Q: What does LDA give for a free-standing 2D crystal of Sc2Se2Te?
A: The electron effective mass is 0.66 m₀.

Task: estimate the LDA+U result for ZnNi2O4 [Fd-3m] (remark: doubtful: it includes the strain energy of another functional's geometry).
Answer: total-energy difference E − E_I41/a 1.12 meV per atom

Task: estimate the PBE result for MgH2 [Imma, No. 74] (started as C2/m).
Answer: cell volume per atom 17.1 Å^3/atom
Experimentally, MgH2 (P42/mnm) has a volume of 10.27 Å³/atom (diffraction).

Q: What does optB86b-vdW give for cubic K2ReBr6 [Fm-3m] (+1% biaxial strain in the (111) plane) (remark: not the ground state)?
A: The maximum atom-resolved spin moment is 2.349 Bohr magnetons.